ordered W0.5Mo0.5SSe (Cm) by PBE+D3(BJ) => calculated smallest direct gap 1.316 eV [measured: W0.5Mo0.5SSe (alloy, P63/mmc): optical gap 1.74 eV (nanostructure, UV-Vis absorbance)]